Calculated properties

According to DFT (r2SCAN), Ag2TlPBr6 (space group R-3) has a frequency of the lowest Γ-point optical mode (negative values denote imaginary frequencies) of -35.70 cm^-1, a mean electronic dielectric constant ε∞ of 4.901 and a zero-frequency electronic refractive index (directional average) of 2.214.
According to hybrid DFT (HSE06), the cesium iridium oxide Cs4IrO4 (space group C2/m, no. 12) has a calculated bandgap of 2.11 eV.
According to DFT (LDA), Zr2Hf2CN3 (space group Pmmm, no. 47) has a V/N of 11.6 Å^3/atom.
According to DFT (r2SCAN), the titanium ruthenium silicide TiRu5Si4 (space group P4/mmm, no. 123) has a ρ_calc of 8.659 g/cc, an average nearest-neighbour interatomic distance of 2.537 Å, an a-axis length of 2.948 Å, a cell parameter along the c axis of 14.69 Å and a mean bond length between the Ti site and its 14 nearest neighbours of 2.762 Å.
At the GFN1-xTB (tight binding) level, rhombohedral Bi2Se3 (space group R-3m) (+2.4% uniaxial strain along [11-20], other dimensions held) (remark: without LO-TO splitting) shows a top zone-centre optical mode of 205 cm^-1. As measured, Bi2Se3 (R-3m) has a highest zone-centre phonon of 178 cm⁻¹ (at 4 K, by Raman scattering, on a single crystal).
At the DFT (PBEsol) level, the Sr-Cd compound Sr4Cd (space group Pm-3m, no. 221) shows a bulk resistivity at room temperature of 93.6 μΩ·cm.
According to r2SCAN+D3(BJ), B2 RhAl (space group Pm-3m) (-1% uniaxial strain along [110]) has a density of states within about 0.2 eV of the Fermi energy of 0.253 states/eV per atom, an average Fermi velocity of 6.000 10⁵ m/s, a ΔE vs. the undeformed cell of 1.282 meV atom⁻¹ and a uniaxial stress σ (positive in tension) of -3.170 GPa.
According to hybrid DFT (HSE06), CaCo2SiGe (space group I4mm) has a heat of formation of -0.34 eV atom⁻¹.
At the DFT (r2SCAN) level, the La-Zn-Al compound LaZnAl (space group P4/nmm, no. 129) shows a density of states within about 0.2 eV of the Fermi energy of 0.696 states/eV per atom, a Drude plasma energy ħω_p averaged over directions of 3.142 eV, an ωp (basal plane) of 3.549 eV, an ωp ∥ c of 2.104 eV, a (ρλ)_avg over directions of 25.45 10⁻¹⁶ Ω m² and an ab-plane ρ × λ of 21.50 10⁻¹⁶ Ω m².
At the DFT (r2SCAN) level, the magnesium calcium fluoride MgCa2F6 (space group P-31m, no. 162) (+3% [0001] uniaxial strain, lateral dimensions fixed) (remark: without LO-TO splitting) shows a top zone-centre optical mode of 420 cm^-1.
According to PET-MAD-S 1.6+D3(BJ) (machine-learned potential), Sn3SeS5 (space group P3m1, no. 156) has a V/N of 23.4 Å^3/atom.
According to r2SCAN+D3(BJ), Ga7InSe6S2 (space group P3m1, no. 156) (remark: without LO-TO splitting) has a top zone-centre optical mode of 329 cm^-1.